Simulation summary

compound	space group	case	functional	result	expt.
10H-carborundum	P3m1	-	Tersoff (force field)	volume per atom 10 Å³/atom	volume 10.34 Å³/atom (diffraction)
triclinic H$_2$SeCl	P1	at 2 GPa	r2SCAN+D3(BJ)	volume per atom 17 Å³/atom	-
rhombohedral In$_6$AlN$_7$	R3m	-	DFT-r2SCAN	lowest optical phonon frequency at Γ (imaginary shown as negative) 41.89 1/cm; average lattice thermal conductivity at room temperature 47.45 W/m·K; phonon thermal conductivity perpendicular to the c-axis at room temperature 53.87 W/m·K; phonon thermal conductivity along the c-axis at room temperature 34.60 W/m·K; Tr(κ$_L$)/3 at room temperature with zero isotopic mass variance 47.78 W/m·K	-
tetragonal Sc$_2$HfN$_3$	I4/mmm	-	DFT (LDA)	mean density of states in a window of roughly ±0.2 eV centred on E$_F$ 0.178 states/eV per atom	-